MgAl2SiN4 in Pc; r2SCAN; B0: 199 GPa
MnNb2O6 in Pbcn; r2SCAN; B0: 147 GPa
Zr3Mn4Ge4 in Immm; r2SCAN; B0: 110 GPa
monoclinic Ba4Si3Br2 in P21/c; r2SCAN+rVV10; B0: 34 GPa
Ti4MoC4N in P63/mmc; r2SCAN; B0: 291 GPa
orthorhombic Ga2VO4 in Imma; r2SCAN+U; B0: 200 GPa
hexagonal Y6FeSb2 in P-62m; r2SCAN; B0: 61 GPa
NbAs in I41md; r2SCAN; B0: 172 GPa; vs experiment: bulk modulus 179.6 GPa (tetragonal, powder, 300 K, high-pressure XRD)